{"formula": "SnGeSi14", "sg": "P-42m", "xc": "DFT (PBE)", "unit cell dimension a [Å]": 5.567, "unit-cell edge length c [Å]": 11.10}
{"formula": "K2SnO3", "sg": "Pnma", "xc": "SevenNet-0+D3(BJ) (machine-learned potential)", "average volume per atom [Å³/atom]": 18, "observed": "volume = 17.66 Å³/atom (diffraction)"}